DFT results

| Formula | Space group | System | Method | Volume [Å³/atom] | experiment |
|---|---|---|---|---|---|
| TiCu3 | Pmmn | - | DFT-PBE | 13.0 | - |
| F6KTc | R-3 | - | r2SCAN+rVV10 | 13.9 | - |
| Cd3I10Sr2 | C2/m | - | HSE06+D3 | 35.6 | - |
| Tl3PS4 (thallium tetrathiophosphate) | Cmcm | without spin polarization | r2SCAN+rVV10 | 26.1 | Tl3PS4 (Pnma): volume = 26.53 Å³/atom (diffraction) |